Computed values

compound  symmetry  system  measured  theory  remark  result
AuAlS₂  P2/c  -  -  r2SCAN+rVV10  -  volume 18.6 Å³ per atom
SnGeSe3  P21/c  sheet, 1 layer  -  rVV10  -  ionization potential 5.44 eV
ScNi₂Zn  P4/mmm  neutral Zn antisite on the Ni site (Zn_Ni), supercell size: 32 atoms, reference: pure elements  -  r2SCAN  -  defect formation energy 0.55 eV
Sc₂Te₃  R-3c  (0001)-oriented surface, film thickness 13.2 Å  -  r2SCAN  -  electron affinity 5.06 eV
PtNi₂Te₃S₃  R3  -  -  SOGGA11  -  density of states within about 0.4 eV of the Fermi level 0.467 states/eV per atom
ZrPtSi₂  Cmcm  (001)-oriented surface, film thickness 9.8 Å  -  HSE06  -  density of states within about 0.2 eV of the Fermi level 0.339 states/eV per atom
KCaBrI2  P21/m  (100) surface, 17.5 Å film  -  BLYP  -  ionization potential 6.10 eV
Ag₄Al₃InSe₈  C2  -  -  PET-OMat-S (machine-learned potential)  -  bulk modulus 49 GPa
TeO₂  Fdd2  (010)-oriented surface, film thickness 13.2 Å  -  HSE06  -  electron affinity 2.22 eV
BeHg₃Te₃S  R3m  -  -  HSE12s  -  calculated band gap 1.08 eV
KNa₃O₂  Imma  -  -  r2SCAN  -  volume 18.3 Å³ per atom
pyrite-type GeN2  Pa-3  Be substituting for Ge, 1 in 16  -  PET-OMAD-S (machine-learned potential)  -  substitution energy 0.61 eV
Ti₁₂SnPb₃  Imm2  -  -  vdW-DF-C09  -  density of states within about 0.4 eV of the Fermi level 1.223 states/eV per atom
Zn3S2Se  Pm  -  -  LDA  -  calculated widest gap near the Fermi level 1.494 eV; calculated gap between filled and empty levels 1.494 eV
CdHgS2  R-3m  (10-10) surface, 7.1 Å film  -  SG4  -  electron affinity 4.53 eV
CaLaCo₄As₄  P4/mmm  -  -  PBEsol  without LO-TO splitting  top optical phonon 286 cm⁻¹
Fe2RuIr8  C2/m  -  -  LDA  not the ground state; doubtful: it includes the strain energy of another functional's geometry  energy of mixing from Fe3Ir8 and Ru3Ir8 in the C2/m structure 0.386 meV/atom
Pd9Ni2Te  P4/mmm  neutral Pd vacancy (site 4 of 4), 24-atom cell  -  PBEsol  doubtful  net spin moment of the cell 5.197 μB
AlTaC₂  P3m1  substitutional Ge on the Al site (Ge_Al), sublattice concentration 1/9  -  WC  -  density of states within about 0.4 eV of the Fermi level 0.215 states/eV per atom
Cu₂I₄BrCl  Pm  -  -  r2SCAN  -  density 4.911 g/cm³; mean distance to the nearest neighbour 2.468 Å; lattice constant a 4.073 Å; lattice constant b 12.14 Å; lattice constant c 5.265 Å; β of the conventional cell 103.0 °
GeSi₇  Pmn2₁  neutral vacancy on the Si sublattice (V_Si) (site 6 of 7), in the silicon-rich limit, using a cell of 32 atoms  -  MACE-MPA-0 (machine-learned potential)  -  defect formation energy 2.66 eV
NiSn2  Pnma  (010) surface, 8.0 Å film  -  OFR2  -  work function 4.36 eV
Mg₂SiO₄  P-3m1  substitutional Sb on the Si site (Sb_Si), sublattice concentration 1/6  -  PBEsol  -  substitution energy 6.61 eV
AgSn₄  P4/nbm  (101)-oriented surface, film thickness 6.6 Å  -  PBEsol  -  surface energy 0.55 J/m²
TiSiC₂  Pmc2₁  (010)-oriented surface, film thickness 11.9 Å  -  PBEsol  -  surface energy 2.15 J/m²
LaSb2  P21/c  (010) surface, 14.5 Å film  -  WC  doubtful: it includes the strain energy of another functional's geometry  surface energy 0.79 J/m²
TiTe2  P63mc  sheet, 2 layers  TiTe2 (1T-CdI2 type, P-3m1): work function 5.5 eV ((001) face, very-low-energy electron diffraction)  HSE06+D3(BJ)  doubtful: the result may have an error that comes from the set-up or the analysis  work function 4.79 eV
MgLa₂Pt₃Sn₄  P-4m2  neutral Mg antisite on the Sn site (Mg_Sn) (site 3 of 3), supercell size: 30 atoms  -  PBEsol  -  density of states within about 0.4 eV of the Fermi level 0.468 states/eV per atom
Ba2Ta2O7  Cmcm  -  -  N12-SX  -  calculated widest gap near the Fermi level 4.551 eV; calculated gap between filled and empty levels 4.551 eV
Ni₂SeS₃  -  substitutional Te on the Se site (Te_Se) in a sheet, sublattice concentration 1/6  -  GAM  doubtful  ionization potential 5.17 eV
Bi₄Sb₂Se₃Te₆  P3m1  substitutional Cl on the Se site (Cl_Se) (site 3 of 3), sublattice concentration 1/9  -  HSE06+D3(BJ)  -  calculated widest gap near the Fermi level 0.352 eV; calculated gap between filled and empty levels 0.000 eV
CaRhSb₂  P4/nmm  (100)-oriented surface, film thickness 8.6 Å  -  r2SCAN+rVV10  -  work function 4.00 eV